DFT results

[r²SCAN+U] manganese metasilicate in Pbcn: mass density = 3.73 g/cm3, ΔE vs. competing phases = 6 meV/atom [experiment: MnSiO3 (P-1): density 3.72 g/cm³ (298 K)]
[PBE+U linear response] Cs2CoPdF6 in I4/mmm, transition: Curie: linear-response Curie–Weiss temperature ΘCW = -430 K, magnon band width W_mag (linear-response method) = 129 meV, linear-response spin-wave stiffness constant = 1461 meV Å²
[r2SCAN] Tl4NdTe5 in R-3m (remark: 4f moments left out): total magnetic moment per atom = 0.00 μB per atom
[r2SCAN] Rb3SbAs6 in R3m: mass density = 3.51 g/cm3, cohesive energy = 2.58 eV/atom
[r²SCANh] Cs2ZnSiO4 in Imm2: E_f = -2.24 eV/atom
[HSE06] KNaSO4 in Ama2: ΔE vs. competing phases = 28 meV/atom
[HSE06] BaZnOTe in Cmcm: total magnetic moment per atom = 0.00 μB per atom
[r²SCAN+U] ZnNiMnF6 in P4_2nm: atomic volume = 11.9 A^3/atom
[r²SCAN+rVV10] LiOsO4 in C2/m: mass density = 6.85 g/cm3, ΔE vs. competing phases = 53 meV/atom, cohesive energy = 4.95 eV/atom
[r²SCAN+U] CdNiF4 in P2/c: maximum local magnetic moment = 1.75 μ_B, spontaneous magnetization = 0.00 T, energy of the lowest non-ferromagnetic order relative to the ferromagnetic state = -4 meV per magnetic atom
[r2SCAN] Na2BeSiO4 in Pc: atomic volume = 10.6 A^3/atom [experiment: Na2BeSiO4 (Pca21): volume 10.51 Å³/atom (diffraction)]
[r2SCAN] Na2Hf2Bi2O in I4/mmm: total magnetic moment per atom = 0.00 μB per atom
[r²SCAN+rVV10] Li2MnSe2 in Pmn2_1: maximum local magnetic moment = 4.24 μ_B, spontaneous magnetization = 0.00 T, energy of the lowest non-ferromagnetic order relative to the ferromagnetic state = -84 meV per magnetic atom
[r²SCAN+rVV10] ordered BaTe0.5Se1.5 in Pc: total magnetic moment per atom = 0.00 μB per atom
[r²SCAN+rVV10] cubic gallium(III) arsenide: mass density = 5.34 g/cm3, cohesive energy = 3.49 eV/atom [experiment: density 5.317 g/cm³ (zincblende, 300 K), cohesive energy 155.5 kcal/mol (atomization energy per formula unit)]
[r2SCAN] Fe3Pt in P63/mmc: E_f = -0.12 eV/atom